Simulation summary

Ba2CdTeO6 (R-3) was studied in PBE, where its cell volume per atom equals 15.2 Å3/atom.

Within r2SCAN, Na2VSiO5 (P4/nmm) is found to have a cell volume per atom of 11.6 Å3/atom.

LiAgVO4 (Imma) was studied in r2SCAN, where its cell volume per atom equals 12.4 Å3/atom.

Within r²SCAN+U, Ba4CoO5 (R-3m) is found to have a cell volume per atom of 21.4 Å3/atom.

ZrSeS (P3m1) was studied in r²SCAN+rVV10, where its cell volume per atom equals 24.2 Å3/atom.

K2SnF6 (Fm-3m) was studied in PBE0, where its cell volume per atom equals 17.8 Å3/atom.

Y2Ni3Al4Si6 (I4/mmm) was studied in PBE, where its cell volume per atom equals 16.1 Å3/atom.

Mn2CrF6 (C2/m) was studied in r²SCAN+U, where its cell volume per atom equals 12.8 Å3/atom.

Within r2SCAN, Mn2Fe4GeSi (R-3m) is found to have a cell volume per atom of 11.7 Å3/atom.

Within r2SCAN, Ag3Rh4O8 (R-3m) is found to have a cell volume per atom of 13.5 Å3/atom.

CsTlHfO3 (C2/m) was studied in r2SCAN, where its cell volume per atom equals 22.1 Å3/atom.

Within PBE, Nb3Co2Si3 (Cmcm) is found to have a cell volume per atom of 14.0 Å3/atom.

Bi2Sn5Te4Se4 (P-3m1) was studied in r²SCAN+rVV10, where its cell volume per atom equals 30.2 Å3/atom.

Experiment gives SiO2 (P3121) a volume of 12.58 Å³/atom (diffraction). Within LDA, SiO2 (I-42d) is found to have a cell volume per atom of 10.9 Å3/atom.

Within r²SCAN+U, KCo3O4 (Pmn2_1) is found to have a cell volume per atom of 13.4 Å3/atom.

Within r2SCAN, Y2NiMn5O12 (Immm) is found to have a cell volume per atom of 10.3 Å3/atom.

Within r2SCAN, Lu2Th2O7 (Fd-3m) is found to have a cell volume per atom of 14.4 Å3/atom.

Within PBE, RbTa2Se4 (P-6m2) (no spin) is found to have a cell volume per atom of 26.9 Å3/atom.

HgZnGeS4 (I-4) was studied in PBEsol, where its cell volume per atom equals 22.6 Å3/atom.

Ba2YInO5 (Ima2) was studied in r2SCAN, where its cell volume per atom equals 17.9 Å3/atom.

Ti3CoB2 (Pmm2) was studied in r2SCAN, where its cell volume per atom equals 11.6 Å3/atom.

Cs2PdBiAs (P21/m) was studied in r2SCAN, where its cell volume per atom equals 37.9 Å3/atom.

Within r²SCAN+rVV10, Li2Ca5 (R-3m) is found to have a cell volume per atom of 37.6 Å3/atom.

Na5AuAs2 (R-3m) was studied in r²SCAN+rVV10, where its cell volume per atom equals 22.9 Å3/atom.